At the PBE0 level, Al2ScInN4 [P2/m] (+2.4% uniaxial strain along [001]) shows a calculated band gap of 3.68 eV.
At the PBE+D3 level, ordered InAs0.5P0.5 [P-4m2] shows a calculated band gap of 0.00 eV.
At the SevenNet-0 (machine-learned potential) level, LuScTa2O8 [Cm] shows a heat of formation of -3.18 eV/atom.
At the rev-vdW-DF2 level, B2NSb [P-6m2] (remark: doubtful) shows a lattice constant c of 6.295 Å.
At the RPBE level, TaSSe [P-6m2] (remark: doubtful) shows a density of states within about 0.4 eV of the Fermi energy of 0.636 states/eV per atom.
At the DFT (r2SCAN) level, cubic AlN [F-43m] shows a K0 of 211 GPa. Measurements on AlN (wurtzite, P63mc) find a bulk modulus of 208 GPa (powder, high-pressure XRD).
According to DFT-PBE, CoNiAl2 [P4/mmm] (at 4.5 GPa) has a volume of 11.6 Å³ per atom.
According to r2SCAN+rVV10, GeTe [P63mc] has a heat of formation of 0.15 eV/atom. In experiments on GeTe (R3m), the formation enthalpy is -7.8 kcal/mol (298 K).
At the DFT-PBE level, Ba3HfTi2O9 [P4/mmm] (at 3 GPa) (remark: doubtful) shows a direction-averaged hole mass mh (harmonic mean) of 1.171 m₀.
According to PET-OMat-S (machine-learned potential), ZnRuP2 [R3m] (+2.4% biaxial strain in the (0001) plane, other dimensions held) has an energy difference ΔE with respect to the unstrained lattice of 14.21 meV atom⁻¹ and an avg. in-plane stress (+ = tension) of 4.724 GPa.
At the DFT (LDA) level, δ-WN [P-6m2] (+1% biaxial strain in the (0001) plane) shows a lattice constant a of 2.855 Å, a lattice constant c of 2.837 Å, a density ρ of 16.40 g/cm^3, an average distance from each atom to its closest neighbor of 2.175 Å, a minimum distance from N to its nearest neighbors of 2.175 Å and a distance from nitrogen to the furthest atom in its first coordination sphere of 2.175 Å. Experimentally, unstrained WN (hP2, P-6m2) has a = 2.9 Å. Experimentally, unstrained WN (hexagonal, P-6m2) has a density of 15940 kg/m³, or 15.94 g/cm³.
At the DFT-PBE level, an ultrathin sheet of GeSc2SeTe3 shows an average distance from each atom to its closest neighbor of 2.817 Å, an out-of-plane distance between the outermost atoms of 10.65 Å, a lattice constant a of 4.011 Å and an average of the 6 shortest interatomic distances from the Sc site of 2.853 Å.
According to DFT-PBEsol, ZrHf2C2Si [P3m1] (-3.6% biaxial strain in the (0001) plane, other dimensions held) has an average distance from each atom to its closest neighbor of 2.304 Å, a minimum distance from Hf to its nearest neighbors of 2.191 Å and a distance from hafnium to the furthest atom in its first coordination sphere of 2.281 Å.
According to GLLB-SC, 2H-YCuO2 [P63/mmc] (at 3 GPa) has a calculated lowest direct bandgap of 4.890 eV.
At the DFT-PBEsol level, Fe2Pt2Pd3 [I4/mmm] shows a net magnetic moment μ of 0.99 Bohr magnetons per atom.
At the DFT-PBEsol level, RbInH4 [I-4m2] shows a direction-averaged hole mass mh (harmonic mean) of 0.828 m₀.
According to PET-OMat-S (machine-learned potential), MoCrSb4 [P2] (-1% biaxial strain in the (010) plane) has a volume of 23.1 Å³ per atom.
According to rVV10, PbGeSe3 [P3m1] (+3% biaxial strain in the (0001) plane) has a perpendicular strain ε⊥ along the (0001) normal of -3.236 %.
At the DFT-PBEsol level, an ultrathin sheet of SnSe (+3% biaxial strain in its plane) shows an average distance from each atom to its closest neighbor of 2.683 Å, an out-of-plane distance between the outermost atoms of 2.684 Å, a minimum distance from Se to its nearest neighbors of 2.683 Å and a distance from selenium to the furthest atom in its first coordination sphere of 3.261 Å.
At the GFN1-xTB (tight binding) level, InGa3N4 [P63mc] (+1.12% shear strain between [1-100] and [0001]) shows an energy difference ΔE with respect to the unstrained lattice of 0.190 meV atom⁻¹ and a shearing stress (τ) of 0.394 GPa.
At the DFT (LDA) level, Zn4InScO7 [P63/mmc] shows a calculated lowest direct bandgap of 1.157 eV.
At the DFT-PBEsol level, TaWMoP3 [Amm2] shows a volume of 14.7 Å³ per atom.
At the PET-OMat-S (machine-learned potential) level, Mo3Ru3Al5 [Cm] (-1.2% biaxial strain in the (001) plane) shows a volume of 14.7 Å³ per atom.
At the DFT-PBEsol level, Si2CGe [P3m1] (+2.4% uniaxial strain along [11-20], other dimensions held) (remark: doubtful) shows an energy difference ΔE with respect to the unstrained lattice of 4.004 meV atom⁻¹.
At the PET-OMAD-S (machine-learned potential) level, GeSi5C5Sn [R3] (+1% biaxial strain in the (0001) plane) shows an energy difference ΔE with respect to the unstrained lattice of 3.291 meV atom⁻¹ and an avg. in-plane stress (+ = tension) of 4.196 GPa.
According to HSE06@PBE, Al3As2Sb [P3m1] (+1.5% uniaxial strain along [0001]) has a calculated band gap of 1.27 eV.
According to DFT-PBEsol, ordered Sn0.5Si0.5O2 [Cmmm] (-1.6% uniaxial strain along [100]) has a lowest zone-centre optic mode frequency (negative when imaginary) of 125.0 cm⁻¹ and an orientationally averaged electronic relative permittivity εr,∞ of 4.051.
According to DFT (r2SCAN), Ta3W2C5 [I4/mmm] (at 6 GPa) has a volume of 10.7 Å³ per atom.
At the DFT-PBEsol level, Tl2FeGeTe4 [I-42m] shows a density ρ of 7.506 g/cm^3, an average distance from each atom to its closest neighbor of 2.797 Å, a lattice constant a of 8.249 Å, a lattice constant c of 6.813 Å and an average of the 4 shortest interatomic distances from the Fe site of 2.580 Å.
At the PET-OMat-S (machine-learned potential) level, Mn2PdNi5 [Pmmm] shows a lowest zone-centre optic mode frequency (negative when imaginary) of 130.5 cm⁻¹.
According to MACE-MPA-0 (machine-learned potential), Li3Ag [Fm-3m] (+2.4% biaxial strain in the (001) plane) (remark: without LO-TO splitting) has a highest phonon wavenumber at q = 0 (without LO–TO splitting) of 336 cm⁻¹.
According to DFT (r2SCAN), Li2FeV3O8 [Cmc21] has a net magnetic moment μ of 0.07 Bohr magnetons per atom.